Task: estimate the PBEsol result for Hf5GaSn3 (P6_3/mcm) (uniaxial strain ε = -1% along [1-100]).
Answer: lattice parameter a 8.481 angstrom, c 5.765 angstrom, theoretical density 12.11 g/cc, average nearest-neighbor distance 2.810 angstrom, shortest bond length from Sn to its first coordination sphere 2.912 angstrom and maximum first-shell bond length around tin 3.625 angstrom
Measurements on unstrained Hf5GaSn3 (P63/mcm) find a = 8.556, c = 5.786 Å (single crystal, single-crystal X-ray diffraction).

Q: What does PBEsol give for HfNbO4 (I4_1md)?
A: The mean density of states in a window of roughly ±0.4 eV centred on EF is 0.510 states/eV per atom.

Q: What does PBE+D3(BJ) give for ZrPtP2Cl2 (Pm) (ε = +1% along [100], all other strain components zero)?
A: The E_strained − E_unstrained is 0.704 meV atom⁻¹ and the uniaxial stress (+ tensile, − compressive) is 1.205 GPa.

Q: What does optB88-vdW give for wurtzite GaAs (P6_3mc) (remark: doubtful)?
A: The G_VRH is 35.50 GPa, the polycrystalline Young's modulus (Hill) is 88.24 GPa, the elastic stiffness coefficient c11 is 113.4 GPa, the elastic stiffness coefficient c12 is 40.52 GPa, the elastic stiffness coefficient c13 is 19.79 GPa and the elastic stiffness coefficient c33 is 128.0 GPa.
Experimentally, GaAs (F-43m) has a Young's modulus of 117 GPa. Experimentally, GaAs (phase not stated) has a shear modulus of 46.6 GPa (isotropic average).

Q: What does PBEsol give for HfSiC2 (P6_3mc)?
A: The lattice parameter a is 3.342 angstrom, the c is 10.73 angstrom, the theoretical density is 7.380 g/cc and the average nearest-neighbor distance is 1.945 angstrom.

Q: What does PBE+D3(BJ) give for 1T-HfS2 (-3% (0001) biaxial strain, out-of-plane dimension fixed)?
A: The lowest q = 0 optical phonon frequency ν_opt (minus sign if imaginary) is 159.8 cm⁻¹.

Q: What does PBE give for AlAs (in the AlP lattice)?
A: The ε∞ (isotropic average) is 8.946, the zero-frequency electronic refractive index (directional average) is 2.991 and the Δn (ne − no) is 0.000.
Measurements on unstrained AlAs (F-43m) find an electronic permittivity of 8.16 and a refractive index of 2.95 (at 850 nm).

Task: estimate the r²SCAN+rVV10 result for Hf2S3Te (P3m1).
Answer: E_form -1.4 eV per atom

Task: estimate the rigid-ion Morse (force field) result for CoNi3O4 (P2/m) (uniaxial strain ε = -1.5% along [100]).
Answer: volume 9 Å³ per atom

Task: estimate the PET-OMAD-S (machine-learned potential) result for Ti2NF2Cl (Pmmm) (uniaxial strain ε = -1% along [010]).
Answer: E_strained − E_unstrained 1.442 meV atom⁻¹ and uniaxial stress (+ tensile, − compressive) -3.451 GPa

Task: estimate the rev-vdW-DF2 result for WMoSe2Te2 (P-6m2) (-1.2% equibiaxial strain in (0001)).
Answer: E_strained − E_unstrained 3.979 meV atom⁻¹ and average in-plane normal stress (+ tensile, − compressive) -2.302 GPa

Task: estimate the GW (G₀W₀@PBE) result for MgO (Fm-3m) (+4.5% biaxial strain in the (111) plane, other dimensions held).
Answer: calculated Eg (direct) 5.933 eV
In the lab, unstrained MgO (magnesia, Fm-3m) shows a band gap of 7.8 eV.

Task: estimate the HSE06 result for Cs2NaAlCl6 (Fm-3m).
Answer: calculated Eg (direct) 5.596 eV

Q: What does HSEsol give for TiSi3C4 (P3m1)?
A: The calculated Eg (direct) is 1.815 eV.

Q: What does rSCAN give for CrMnO4 (Cmmm) (pressurized to 5 GPa)?
A: The net magnetization is 0.2 μ_B/atom.
As measured, Mn0.5Cr0.5O2 (alloy, orthorhombically distorted rutile, CaCl2 type, Pnnm) at ambient pressure has a saturation moment per atom of 0.107 μB.

Task: estimate the PET-MAD-S 1.6 (machine-learned potential) result for TaPtS4 (P2/m) (remark: doubtful: it includes the strain energy of another functional's geometry).
Answer: E_form -0.8 eV per atom